crystal, symmetry, theory, volume per atom [Å³/atom], expt.
In₃MgSc₂, "Cmmm, #65", r2SCAN, 22.2, -
Ag₂O₂Pd, "Immm, #71", r2SCAN, 13.6, volume = 13.56 Å³/atom (diffraction)